First-principles data

At the mBEEF level, Ni$_{4}$TiGe$_{5}$ [P4/mmm] shows an electronic density of states near the Fermi level (within about 0.2 eV) of 0.401 states/eV per atom.
At the DFT-PBEsol level, Al$_{2}$Te$_{3}$ (aluminum telluride) [C2/c] shows an electronic density of states near the Fermi level (within about 0.2 eV) of 0.348 states/eV per atom.
According to r2SCAN+rVV10, Al$_{2}$Ni$_{5}$Cu [I4/mmm] has an electronic density of states near the Fermi level (within about 0.2 eV) of 0.715 states/eV per atom.
According to WC, ReFe [C2/m] has an electronic density of states near the Fermi level (within about 0.2 eV) of 1.054 states/eV per atom and an avg. Fermi velocity v$_{F}$ of 3.375 10⁵ m/s.
At the r2SCAN+D3(BJ) level, Pd$_{2}$Pt$_{5}$Cd [I4/mmm] (shear strain of +1.8% between the [001] and [100] directions) shows an electronic density of states near the Fermi level (within about 0.2 eV) of 1.082 states/eV per atom and a σ$_{shear}$ of 1.507 GPa.
According to PBEsol+SOC, HfTiP [P-62m] (+0.5% uniaxial strain along [11-20]) has an electronic density of states near the Fermi level (within about 0.2 eV) of 0.905 states/eV per atom.
At the r2SCAN+rVV10 level, Pd$_{5}$NiSi$_{3}$ [I-4m2] (-1% axial strain in the [100] direction) shows an electronic density of states near the Fermi level (within about 0.2 eV) of 0.474 states/eV per atom, a strain energy of 0.845 meV atom⁻¹ and a uniaxial stress (tension positive) of -1.491 GPa.
At the DFT (r2SCAN) level, CoHf$_{2}$ [I4/mcm] shows an electronic density of states near the Fermi level (within about 0.2 eV) of 0.942 states/eV per atom.
At the OFR2 level, RhIrSi$_{2}$ [P2$_{1}$/m] (remark: doubtful: the average over energy may be far from the value at the Fermi level itself, and can even change the other way) shows an electronic density of states near the Fermi level (within about 0.2 eV) of 0.350 states/eV per atom.
At the DFT (r2SCAN) level, Sc4SiGe3 [Cm] shows an electronic density of states near the Fermi level (within about 0.2 eV) of 0.468 states/eV per atom, a G$_{Hill}$ of 67.66 GPa, an isotropic Young's modulus in the Voigt–Reuss–Hill (VRH) scheme of 165.5 GPa, a Hill-averaged Poisson ratio of 0.223, a v$_{L}$ (polycrystal) of 6.355 km s⁻¹ and a shear sound speed (polycrystalline) of 3.794 km s⁻¹.
According to WC, Ga$_{5}$NiMoTi [Pmm2] has an electronic density of states near the Fermi level (within about 0.2 eV) of 0.642 states/eV per atom.
At the TPSS level, TaMoRu3Co3 [P-4m2] (+0.75% shear strain between [100] and [001]) shows an electronic density of states near the Fermi level (within about 0.2 eV) of 0.903 states/eV per atom.
According to DFT (r2SCAN), RuSc$_{4}$ [I4/m] has an electronic density of states near the Fermi level (within about 0.2 eV) of 1.007 states/eV per atom.
At the DFT-PBEsol level, FePd6Mn [P4/mmm] shows an electronic density of states near the Fermi level (within about 0.2 eV) of 0.750 states/eV per atom, a spin polarization around the Fermi energy of -10.66 %, a max. atomic spin moment m$_{s}$ of 3.816 Bohr magnetons and an orbital contribution to the magnetic moment of the most magnetic element of 0.009 Bohr magnetons.
According to rVV10, Nb$_{2}$PtS$_{4}$Se$_{2}$ [C2/m] ((010) in-plane biaxial strain of -2.4%) has an electronic density of states near the Fermi level (within about 0.2 eV) of 0.186 states/eV per atom, a strain energy of 9.163 meV atom⁻¹ and a half-trace of the in-plane stress tensor (compression negative) of -3.100 GPa.
According to hybrid DFT (HSE06), Ti4RuPd [P4/mmm] has an electronic density of states near the Fermi level (within about 0.2 eV) of 0.452 states/eV per atom.
According to DFT-PBEsol, PtCo$_{4}$Mn [P2/m] has an electronic density of states near the Fermi level (within about 0.2 eV) of 0.961 states/eV per atom, a spin polarization around the Fermi energy of -44.91 % and a max. atomic spin moment m$_{s}$ of 2.827 Bohr magnetons.
At the DFT-PBEsol level, Ni$_{7}$Nb [Fm-3m] shows an electronic density of states near the Fermi level (within about 0.2 eV) of 1.322 states/eV per atom, a spin polarization around the Fermi energy of -14.87 % and a max. atomic spin moment m$_{s}$ of 0.222 Bohr magnetons.
At the AM05 level, RhCu2Al4 [Cmmm] shows an electronic density of states near the Fermi level (within about 0.2 eV) of 0.251 states/eV per atom.
At the HSE06+D3(BJ) level, 2H-tantalum disulfide (+2.4% axial strain in the [1-100] direction) shows an electronic density of states near the Fermi level (within about 0.2 eV) of 0.606 states/eV per atom, a strain energy of 6.635 meV atom⁻¹ and a uniaxial stress (tension positive) of 4.790 GPa.
According to TM, PbSnCu$_{5}$ [P4/mmm] has an electronic density of states near the Fermi level (within about 0.2 eV) of 0.317 states/eV per atom.
At the r2SCAN+rVV10 level, MoZn [I4/mmm] (+2% biaxial strain in the (100) plane, other dimensions held) shows an electronic density of states near the Fermi level (within about 0.2 eV) of 0.344 states/eV per atom, a strain energy of 14.61 meV atom⁻¹ and a half-trace of the in-plane stress tensor (compression negative) of 7.537 GPa.
At the DFT-PBEsol level, SnGd$_{3}$O [Pm-3m] shows an electronic density of states near the Fermi level (within about 0.2 eV) of 1.334 states/eV per atom, a spin polarization around the Fermi energy of -40.14 % and a max. atomic spin moment m$_{s}$ of 6.790 Bohr magnetons.
According to DFT (LDA), HgNi$_{2}$Co [P4/mmm] (constrained to the CoNi$_{2}$Zn lattice) has an electronic density of states near the Fermi level (within about 0.2 eV) of 0.898 states/eV per atom, an avg. Fermi velocity v$_{F}$ of 3.002 10⁵ m/s, a spin polarization around the Fermi energy of -56.99 % and a max. atomic spin moment m$_{s}$ of 1.536 Bohr magnetons.
At the HSE12 level, Zn$_{4}$AuHf [P6/mmm] (-2.4% axial strain in the [0001] direction) shows an electronic density of states near the Fermi level (within about 0.2 eV) of 0.260 states/eV per atom.
According to DFT (LDA), LuCo2Ni [P4/mmm] has an electronic density of states near the Fermi level (within about 0.2 eV) of 1.251 states/eV per atom, an avg. Fermi velocity v$_{F}$ of 2.181 10⁵ m/s, a spin polarization around the Fermi energy of -77.08 % and a max. atomic spin moment m$_{s}$ of 1.194 Bohr magnetons.
At the hybrid DFT (HSE06) level, Hf2NiSi2 [C2/m] shows an electronic density of states near the Fermi level (within about 0.2 eV) of 0.388 states/eV per atom.
According to DFT (LDA), CaRuPtSi2 [I-4m2] has an electronic density of states near the Fermi level (within about 0.2 eV) of 0.315 states/eV per atom.
At the HSE06+D3(BJ) level, 1T-titanium diselenide (at 0.5 GPa) shows an electronic density of states near the Fermi level (within about 0.2 eV) of 0.145 states/eV per atom, a G$_{Hill}$ of 38.87 GPa, an isotropic Young's modulus in the Voigt–Reuss–Hill (VRH) scheme of 92.74 GPa, a C$_{11}$ of 137.0 GPa, a C$_{12}$ of 28.58 GPa and a C$_{13}$ of 18.77 GPa. Experiment gives TiSe2 (P-3m1) at ambient pressure a C12 of 42 GPa. Experiment gives TiSe2 (trigonal, P-3m1) at ambient pressure a C11 of 120 GPa (single crystal, inelastic neutron scattering).
According to DFT (r2SCAN), SnNiCo$_{2}$ [P4/mmm] (remark: doubtful: it relaxed to a cell whose proportions differ from the given one's by over 8%) has an electronic density of states near the Fermi level (within about 0.2 eV) of 0.825 states/eV per atom, an avg. Fermi velocity v$_{F}$ of 3.205 10⁵ m/s, a spin polarization around the Fermi energy of -44.23 % and a max. atomic spin moment m$_{s}$ of 1.718 Bohr magnetons.
According to DFT-PBEsol, Zn$_{7}$Ba$_{2}$Ge [P-4m2] has an electronic density of states near the Fermi level (within about 0.2 eV) of 0.704 states/eV per atom.
According to DFT (r2SCAN), Fe2Rh3Pt2 [C2/m] (on the lattice of Ir2Rh3Pt2) has an electronic density of states near the Fermi level (within about 0.2 eV) of 0.894 states/eV per atom, a spin polarization around the Fermi energy of -4.63 % and a max. atomic spin moment m$_{s}$ of 3.459 Bohr magnetons.